Simulation summary

rVV10 gives SbP3O4F4 in P1 a density of 3.047 g/cm^3, an average nearest-neighbor distance of 1.683 angstrom, an a-axis lattice constant of 4.678 angstrom, a unit-cell parameter b of 6.698 angstrom, a length of lattice vector c of 6.949 angstrom and a ⟨d⟩ from the P site to its 3 NNs of 1.642 angstrom.
DFT (r2SCAN) gives MgHf2Au3 in P4/mmm (at 5 GPa) a near-Fermi-level density of states (DOS, window half-width ≈ 0.2 eV) of 0.691 states/eV per atom.
r2SCAN+rVV10 predicts that TiSSe in P21/m has a near-Fermi-level density of states (DOS, window half-width ≈ 0.2 eV) of 0.152 states/eV per atom.
hybrid DFT (HSE06) gives Pt2Cu2AsPS4 in Cm (remark: doubtful) a computed bandgap energy of 0.70 eV.
Experiment gives unstrained TiAl3 (phase not stated) a band gap of 0 eV (metallic, no gap). DFT (PBEsol) gives L12 titanium trialuminide in Pm-3m (uniaxial [110] strain of +1%, laterally clamped) a computed bandgap energy of 0.00 eV.
PET-OMat-S (machine-learned potential) predicts that LaTi2SnC in P4/mmm has an average volume per atom of 20.0 Å³/atom.
hybrid DFT (HSE06) gives SrIrRh in Imma an E_f of -0.29 eV per atom.
DFT (PBEsol) predicts that CaCdCu in P4/nmm has a ρλ perpendicular to the c-axis of 9.453 10⁻¹⁶ Ω m², a ρλ figure of merit for c-axis transport of 22.48 10⁻¹⁶ Ω m², a Poisson's ratio (Hill) of 0.333, a longitudinal sound speed in the polycrystalline material of 3.692 km/s, a speed of sound (shear waves, polycrystal) of 1.846 km/s and a Debye temperature (elastic) of 219.6 K.
hybrid DFT (HSE06) gives SnPbGe4 in Imm2 (shear strain of +2.25% between the [010] and [100] directions) a lowest optical phonon frequency at Γ (imaginary shown as negative) of 35.16 cm⁻¹.
DFT (r2SCAN) gives bcc tantalum (shear strain of +6.75% between the [110] and [001] directions) an average nearest-neighbor distance of 2.771 angstrom, a shortest Ta–neighbor distance in the first coordination shell of 2.771 angstrom and a longest center-to-vertex distance in the Ta coordination polyhedron of 2.953 angstrom.
Experiment gives GaAs (F-43m) an electron mobility of 8500 cm²/(V s) (cubic, 300 K) and a hole mobility of 400 cm²/(V s) (300 K, handbook's upper value for pure samples). PBEsol on HSE06 bands + spin-orbit coupling predicts that gallium arsenide (GaAs) has a spherically averaged electron mobility μ_n (300 K) of 9313 cm²/(V s), a 300 K electron mobility averaged within the strain plane of 9313 cm²/(V s), an out-of-plane electron mobility at 300 K under in-plane strain of 9313 cm²/(V s), a μ_p at 300 K (isotropic average) of 412.3 cm²/(V s), a ⟨μ_h⟩ in the strained plane (300 K) of 412.3 cm²/(V s) and a hole drift mobility perpendicular to the plane of strain (T = 300 K) of 412.3 cm²/(V s).
DFT (LDA) predicts that Zn2CdTe3 in Cmc21 (remark: without LO-TO splitting) has a highest optical phonon frequency at Γ of 199 cm⁻¹.
Stillinger-Weber (force field) gives CdHgSTe in Pmm2 ((001)-plane biaxial strain: +1.6%) a lowest optical phonon frequency at Γ (imaginary shown as negative) of 43.83 cm⁻¹.
DFT (PBEsol) predicts that Sc3Ag2Zn in P4/mmm has a density of 6.100 g/cm^3, an average nearest-neighbor distance of 2.893 angstrom, an a-axis lattice constant of 3.346 angstrom, a length of lattice vector c of 10.11 angstrom and a ⟨d⟩ from the Ag site to its 8 NNs of 2.927 angstrom.
MACE-MPA-0 (machine-learned potential) gives NbAu2 in I4/mmm a lowest optical phonon frequency at Γ (imaginary shown as negative) of 73.92 cm⁻¹.
OFR2 predicts that HfTaNbAu in F-43m has a near-Fermi-level density of states (DOS, window half-width ≈ 0.2 eV) of 0.859 states/eV per atom and an avg. Fermi velocity v_F of 3.301 10⁵ m/s.
DFT (PBEsol) gives LaCu3Ge in Cm a ⟨d⟩ from the Cu site to its 5 NNs of 2.505 angstrom.
hybrid DFT (HSE06) gives cobalt phosphoselenide (CoPSe) in P213 (with the lattice vectors of RhPSe) (remark: without LO-TO splitting) a highest optical phonon frequency at Γ of 389 cm⁻¹.
DFT (r2SCAN) gives Cs2RbRhCl6 in Fm-3m (+1.5% shear strain between [110] and [001]) (remark: without LO-TO splitting) a highest optical phonon frequency at Γ of 323 cm⁻¹.
DFT (PBEsol) predicts that Mg3SeO2 in Cmc21 has an E_f of -2.19 eV per atom.
In the lab, GaTe (C2/m) shows a band gap of 1.67 eV (optical absorption and photoluminescence). rVV10 predicts that NaCl-type gallium telluride has a computed bandgap energy of 0.00 eV.
DFT (PBEsol) predicts that PbZnSnTe3 in Imm2 (on the lattice of PbCdSnTe3) has a computed bandgap energy of 0.00 eV.
DFT (LDA) predicts that iron(II,III) sulfide (Fe3S4) in Fd-3m (remark: doubtful) has a net magnetic moment μ of 0.23 μ_B/atom.
r2SCAN+rVV10 gives KRb3In4Pb2Sn2 in I4mm a computed bandgap energy of 0.00 eV.